Calculated properties

compound  space group  case  theory  result  experiment
bcc tantalum metal  -  -  GGA-PBEsol  volume 18 Å^3/atom  volume 18.06 Å³/atom (diffraction)
KCoO2  Cmme  -1% biaxial strain in the (110) plane  PET-OMat-S (machine-learned potential)  E$_{strained}$ − E$_{unstrained}$ 1.344 meV/atom; average in-plane normal stress (+ tensile, − compressive) -1.487 GPa  -